Simulation summary

[DFT (r2SCAN)] LaPt5Al2 (space group I4/mmm): volume = 17 Å³ per atom
[r2SCAN+U] LiMg₈Mn₂O₁₅ScV₃ (space group Cm): gain of a spin spiral over the lowest collinear order = 3.9 meV per magnetic atom, angle from collinear of the spiral's nearest spins that turn = 39 °
[hybrid DFT (HSE06)] sodium iron chromium sulfide (NaFeCr₄S₈) (space group F4̄3m): volume = 19 Å³ per atom
[DFT (r2SCAN)] HfMnSi (space group Pnma): gain of a spin spiral over the lowest collinear order = 0.0 meV per magnetic atom, twist of the spin spiral = 0 ° per nm, angle from collinear of the spiral's nearest spins that turn = 0.00 °, share of a twist's cost that competing couplings take away = 45 %
[r2SCAN+rVV10] Fe₃Co₂Ir intermetallic (space group P3̄m1): net moment = 2.3 μB per atom
[r2SCAN+rVV10] SrSn₄ intermetallic (space group R3̄m): density = 5.55 g/cm³, energy above competing phases = 44 meV/atom, cohesive energy = 3.49 eV/atom, states at Fermi level = 0.09 per eV per atom
[r2SCAN+rVV10] Ir2MoO7 (space group P42/mmc): energy of formation = -1.2 eV per atom
[DFT (r2SCAN)] yttrium silicide (Y₈Si) (space group C2/m): net moment = 0.0 μB per atom
[DFT (r2SCAN)] gallium rhodium fluoride (GaRhF₆) (space group P2₁/c): energy of formation = -2.4 eV per atom
[a photovoltaic cell's simulation (drift-diffusion, with HSE06's gap and AMSET on r2SCAN's bands)] Cu3In2Ga3P2S6 (space group I-43m), light: 638, lifetime: 1, gap: HSE06, bands: semilocal: cell efficiency under the laser at 638 nm = 55.1 %, open-circuit voltage under the laser at 638 nm = 1.38 V, short-circuit current per watt under the laser at 638 nm = 492 mA/W, fill factor under the laser at 638 nm = 81 %
[r2SCAN+U fit to orders, Monte Carlo] spinel cobalt(II,III) oxide: Néel temperature by the fit to orders = 29 K [observed: Néel temperature = 30 K]
[DFT (r2SCAN)] barium titanium iridium oxide (Ba₄TiIr₂O₁₂) (space group R3̄m): volume = 15 Å³ per atom